Calculated properties

When bcc rubidium (-1.6% equibiaxial strain in (001)) is calculated with DFT-LDA (remark: doubtful: the k-mesh, or the interpolation on it, may be too coarse), the volume is 78.9 Å³ per atom. In experiments on unstrained Rb (Im-3m), the volume is 88.70 Å³/atom (90 K, diffraction).